First-principles data

Formula & Space group & Case & Method & Remark & Result \\
\hline
Si: silicon with 2 B added and 4 Si removed, in charge state −1, structure 203e9a & - & - & r2SCAN meta-GGA & - & energy from the start -4.10 eV \\
Rb3CaH5 & P4/mmm & element: H, temperature: 600, vacancies: 2 & PET-MAD, by classical dynamics & an upper limit & log10 of H's tracer diffusion coefficient (or its upper limit) at 600 K with 2% of its sites empty, in dynamics under a universal potential -6.70 cm²/s; log10 of H's ionic conductivity (or its upper limit) at 600 K with 2% of its sites empty, in dynamics under a universal potential -1.68 S/cm \\
Sr$_{2}$AlH$_{4}$I$_{3}$ & P2$_{1}$ & - & a calculation of Ce³⁺'s light (PBEsol ΔSCF and a learned potential's force constants) & - & width of each of Ce³⁺'s two emission bands at 300 K 340 meV \\
chalcopyrite-type NaPN$_{2}$ & - & - & r2SCAN meta-GGA & - & density 3.17 g/cm³; energy above competing phases -211 meV/atom; cohesive energy 4.31 eV/atom \\